## Mg<sub>4</sub>S<sub>2</sub>SeTe (space group Cmmm, #65)
B3LYP results
theoretical largest energy gap near the Fermi level: 2.247 eV
theoretical HOMO-LUMO energy gap ΔE<sub>HL</sub>: 2.247 eV

## PtSeTe (space group P3m1, #156), 2D sheet, 4 layers
LDA results
remark: doubtful
E<sub>vac</sub> − E<sub>F</sub>: 5.46 eV

## TaFeBi (space group F-43m, #216)
r²SCAN results
atomic volume: 18.4 Å³ per atom

## Sr<sub>2</sub>TiHfO<sub>6</sub> (space group I4/m, #87)
r²SCAN results
remark: doubtful
m<sub>h</sub>* (harmonic average over directions): 1.874 m₀

## Ti<sub>2</sub>CoNiSi<sub>8</sub> (space group Cmmm, #65)
LDA results
N(E) within ~0.4 eV of E<sub>F</sub>: 0.389 states/eV per atom

## Pt<sub>2</sub>Pd<sub>2</sub>Se<sub>4</sub>Te<sub>3</sub>S, 2D sheet
PET-OMAD-S (machine-learned potential) results
ΔE<sub>mix</sub> vs. isostructural 2D PtPdSe<sub>2</sub>S<sub>2</sub> and 2D PtPdSe<sub>2</sub>Te<sub>2</sub>: 5.887 meV atom⁻¹

## tungstenite (WS<sub>2</sub>) (space group P6<sub>3</sub>/mmc, #194), 2D sheet, 3 layers
r2SCAN+rVV10 results
ionisation energy: 5.40 eV
measured: WS2 (R3m): ionisation energy 5.74 eV (film, 1 layer)

## Zr<sub>2</sub>CN (space group R-3m, #166), phosphorus replacing nitrogen, 1 in 7
MACE-MPA-0 (machine-learned potential) results
energy of substitution: 2.21 eV

## WMoS<sub>2</sub>Se<sub>2</sub> (space group P3m1, #156), neutral sulfur on the selenium site (site 3 of 4), 36-atom cell
PBE0 results
theoretical largest energy gap near the Fermi level: 1.570 eV
theoretical HOMO-LUMO energy gap ΔE<sub>HL</sub>: 1.570 eV
measured: WMoS2Se2 (alloy, P63/mmc): optical gap 1.74 eV (nanostructure, UV-Vis absorbance)

## Al<sub>2</sub>CS (space group R-3m, #166), (11-20) surface plane, 9.6 Å film
PBE results
CBM depth below vacuum: 4.59 eV

## Ni, (111) surface plane, 9.9 Å film
LDA results
surface formation energy: 2.54 J/m^2
measured: Ni (fcc, Fm-3m): mean surface energy 1.8 J/m²

## AlBN<sub>2</sub> (space group P3m1, #156), (11-20) surface plane, 8.6 Å film
LDA results
ionisation energy: 5.44 eV

## LiAsSe<sub>2</sub> (space group C2/m, #12), (110) surface plane, 10.8 Å film
r²SCAN results
ionisation energy: 5.25 eV

## SiO2 (space group Ima2), neutral O vacancy (site 2 of 3), 36-atom cell
HSE06@PBE results
theoretical largest energy gap near the Fermi level: 7.104 eV
theoretical HOMO-LUMO energy gap ΔE<sub>HL</sub>: 7.104 eV
measured: undoped SiO2 (phase not stated): band gap 9.0 eV (indirect)

## Ga4InAlP4As2(010) surface (space group Cm), 17.8 Å thick film
PBEsol results
mean nearest-neighbor separation: 2.379 Å
height difference between the highest and lowest nuclei in the film: 16.59 Å
separation of the closest pair of atoms: 2.332 Å

## ScAgGe, (10-10) film, about 8 Å thick (on the ordered crystal's own axes)
PBEsol results
theoretical VBM–CBM gap: 0.00 eV

## Cd<sub>2</sub>STe (space group P3m1, #156), neutral hydrogen at an interstitial site, 36-atom cell, from the pure elements
PET-MAD-S 1.6 (machine-learned potential) results
ΔE<sub>f</sub>: 0.99 eV

## full-Heusler MnNi<sub>2</sub>Sb, (110) surface plane, 8.4 Å film
PBEsol results
mean nearest-neighbor separation: 2.497 Å
height difference between the highest and lowest nuclei in the film: 7.189 Å
separation of the closest pair of atoms: 2.451 Å

## In3GaAs2Sb2 (space group Fmm2)
PET-MAD-S 1.6 (machine-learned potential) results
formation enthalpy: -0.28 eV per atom

## HfVSe<sub>4</sub> (space group P2/m, #10)
PBE+D3(BJ) results
average interlayer distance d: 5.927 Å

## CoSi<sub>2</sub>, thin (111)-oriented layer, about 9 Å thick
optB88-vdW results
N(E) within ~0.2 eV of E<sub>F</sub>: 0.532 states/eV per atom

## CoAu<sub>3</sub>Cu<sub>2</sub>Sn<sub>6</sub> (space group P-3m1, #164), (10-10) surface plane, 7.2 Å film
vdW-DF-cx results
N(E) within ~0.2 eV of E<sub>F</sub>: 0.586 states/eV per atom

## NaAu<sub>2</sub> (space group I4<sub>1</sub>/amd, #141), neutral gold on the sodium site, under -0.5% of biaxial strain in the (001) plane, 24-atom cell, Na-rich
PBE+D4 results
remark: doubtful: it includes the strain energy of another functional's geometry
ΔE<sub>f</sub>: 1.52 eV

## chalcopyrite CdGeP2 (space group I-42d), In substituting for Cd, 1 in 8
PBEsol results
cell length a: 5.736 Å
lattice parameter c: 10.90 Å
⟨d⟩ from the doped site to its 4 NNs: 2.554 Å
ΔV<sub>atom</sub>/V<sub>atom</sub>: 1.117 %